Mg2Zn3O5 (Cm), Ag substituting for Zn (site 3 of 3), 1 in 9 by mBJ -> calculated widest gap near the Fermi level 2.473 eV, calculated gap between filled and empty levels 0.333 eV; vs measured: Zn0.6Mg0.4O (alloy, wurtzite, P63mc): optical gap 4.35 eV (film, 298 K, direct-gap plot, excitonic edge, barrier layer, optical transmittance)
MgZn4Te5 (Cm), neutral Te vacancy (site 4 of 5), 30-atom cell by HSE06@PBE -> calculated widest gap near the Fermi level 2.141 eV, calculated gap between filled and empty levels 2.141 eV
Hg2ZnTe3 (No. 5), ε_biaxial = -2%, strain plane (100) in the ordered-cell basis by DFT-HSE06 -> calculated widest gap near the Fermi level 0.881 eV, calculated gap between filled and empty levels 0.881 eV
MgAl2O4 (Imma), Si substituting for Al (6-fold site), 1 in 8 by DFT-PBEsol -> calculated widest gap near the Fermi level 3.803 eV, calculated gap between filled and empty levels 0.000 eV
GeSiO4 (I-4), Sb substituting for Ge, 1 in 5 by HSE06@PBE -> calculated widest gap near the Fermi level 2.544 eV, calculated gap between filled and empty levels 1.870 eV, net spin moment of the cell 1 μB, largest spin moment on one atom 0.209 μB
Ti2Pt2AlP (R3m), Co substituting for Pt (next to 1 Al, 3 P and 4 Ti), 1 in 8 by DFT-r2SCAN (remark: doubtful: the moment doesn't fit the electron count, so bands are partly filled on this k-mesh) -> calculated widest gap near the Fermi level 0.730 eV, calculated gap between filled and empty levels 0.000 eV
In3GaSe3S (No. 156) by PBE0 -> calculated widest gap near the Fermi level 1.827 eV, calculated gap between filled and empty levels 1.827 eV
Ge7Si3 (Cm), As substituting for Si (site 2 of 3), 1 in 9 by GFN1-xTB (tight binding) -> calculated widest gap near the Fermi level 0.220 eV, calculated gap between filled and empty levels 0.000 eV
SnBiSbTe4 (No. 160), neutral bismuth on the antimony site, cell size N_atoms = 28 by r2SCAN+rVV10 -> calculated widest gap near the Fermi level 0.430 eV, calculated gap between filled and empty levels 0.430 eV
In4Ga3P6As (No. 8), germanium atom occupying a phosphorus lattice site (site 5 of 6), 1 in every 12 substituted by DFT-PBEsol -> calculated widest gap near the Fermi level 0.635 eV, calculated gap between filled and empty levels 0.000 eV
Ga3AlS6 (No. 146), tin atom occupying a gallium lattice site (site 2 of 3), 1 in every 9 substituted by HSE06+D3(BJ) (remark: doubtful) -> calculated widest gap near the Fermi level 1.388 eV, net spin moment of the cell 0.498 μB, largest spin moment on one atom 0.142 μB
CdZnTe2 (No. 160), manganese atom occupying a zinc lattice site, 14.3% Mn-doped by DFT-PBEsol -> calculated widest gap near the Fermi level 0.811 eV, calculated gap between filled and empty levels 0.811 eV
wurtzite gallium(III) nitride, neutral hydrogen interstitial, cell size N_atoms = 36 by DFT-PBEsol -> calculated widest gap near the Fermi level 1.752 eV, calculated gap between filled and empty levels 0.000 eV; vs measured: undoped GaN (P63mc): band gap 3.44 eV (direct)
rubidium calcium trifluoride (No. 221), neutral fluorine vacancy, cell size N_atoms = 40 by DFT-PBEsol -> calculated widest gap near the Fermi level 5.138 eV, calculated gap between filled and empty levels 0.600 eV; vs measured: undoped RbCaF3 (Pm-3m): band gap 10.9 eV
scheelite strontium tungsten oxide (No. 88) by DFT-PBE -> calculated widest gap near the Fermi level 4.529 eV, calculated gap between filled and empty levels 4.529 eV
GaAl2PAs2 (No. 156), neutral arsenic vacancy (next to 4 Al), +1.5% biaxial epitaxial strain on (0001) (ordered-phase indexing), 24-atom simulation cell by DFT-HSE06 (remark: doubtful) -> calculated widest gap near the Fermi level 0.751 eV, net spin moment of the cell 0.500 μB, largest spin moment on one atom 0.037 μB
CaZnF4 (No. 88) by DFT-HSE06 -> calculated widest gap near the Fermi level 7.450 eV, calculated gap between filled and empty levels 7.450 eV
rocksalt lead(II) telluride, neutral lead vacancy, cell size N_atoms = 32 by PBE0 (remark: doubtful: the moment doesn't fit the electron count, so bands are partly filled on this k-mesh) -> calculated widest gap near the Fermi level 1.119 eV, calculated gap between filled and empty levels 0.000 eV, net spin moment of the cell 0.500 μB, largest spin moment on one atom 0.048 μB; vs measured: undoped PbTe (Fm-3m): band gap 0.29 eV (bulk)
Sc4AlInN6 (No. 12) by r2SCAN0 -> calculated widest gap near the Fermi level 3.090 eV, calculated gap between filled and empty levels 3.090 eV
BPS4 (I-4) by DFT-PBEsol -> calculated widest gap near the Fermi level 2.189 eV, calculated gap between filled and empty levels 2.189 eV; vs measured: BPS4 (alloy, Ibam): band gap 3.3 eV (UV-vis-NIR spectroscopy)
In5GaAl2N8 (No. 8), germanium atom occupying an indium lattice site (site 4 of 5), 20% Ge-doped by DFT-r2SCAN -> calculated widest gap near the Fermi level 0.796 eV, calculated gap between filled and empty levels 0.000 eV
RbLaS2 (No. 166), biaxially strained by -2% in the (0001) plane by DFT-HSE06 -> calculated widest gap near the Fermi level 3.605 eV, calculated gap between filled and empty levels 3.605 eV; vs measured: RbLaS2 (R-3m): band gap 3.84 eV (doped, band edge in photoluminescence excitation)
SnGeO4 (No. 65), neutral hydrogen interstitial, cell size N_atoms = 24 by RPBE -> calculated widest gap near the Fermi level 0.692 eV, calculated gap between filled and empty levels 0.000 eV
Cd3SeTe2 (No. 156), neutral tellurium vacancy (site 2 of 4), cell size N_atoms = 36 by PBE0@PBE -> calculated widest gap near the Fermi level 1.821 eV, calculated gap between filled and empty levels 1.821 eV
rubidium trifluoromethanolate (No. 14) by HSEsol -> calculated widest gap near the Fermi level 8.327 eV, calculated gap between filled and empty levels 8.327 eV
Li3PS2Se2 (No. 113), neutral lithium on the selenium site, cell size N_atoms = 32 by PBE+D3 -> calculated widest gap near the Fermi level 1.029 eV, calculated gap between filled and empty levels 0.000 eV
Li2NiO2 (No. 71) by PBE0 -> calculated widest gap near the Fermi level 4.592 eV, calculated gap between filled and empty levels 4.592 eV
WMo3S8 (No. 187) by PBE+D3(BJ) -> calculated widest gap near the Fermi level 0.760 eV, calculated gap between filled and empty levels 0.760 eV
MgZn3S4 (No. 156), arsenic atom occupying a sulfur lattice site (site 2 of 4), 6.25% As-doped by optB88-vdW (remark: doubtful: the moment doesn't fit the electron count, so bands are partly filled on this k-mesh) -> calculated widest gap near the Fermi level 1.569 eV, calculated gap between filled and empty levels 0.000 eV; vs measured: Zn0.75Mg0.25S (alloy, P63mc): band gap 3.95 eV (film, 300 K, optical transmission)
GeSi5 (No. 119) by LAK -> calculated widest gap near the Fermi level 1.138 eV, calculated gap between filled and empty levels 1.138 eV
InGaAs2 (No. 156) by DFT-HSE06 -> calculated widest gap near the Fermi level 0.534 eV, calculated gap between filled and empty levels 0.534 eV; vs measured: Ga0.5In0.5As (alloy): band gap 0.8 eV (polycrystal, 100 K, direct, n = 5e16 to 2.5e18 cm-3, photoconductivity)
Cu2AlGaO4 (No. 164) by PBE+D3(BJ) -> calculated widest gap near the Fermi level 1.193 eV, calculated gap between filled and empty levels 1.193 eV; vs measured: CuAl0.5Ga0.5O2 (alloy, R-3m): band gap 2.84 eV (optical absorption)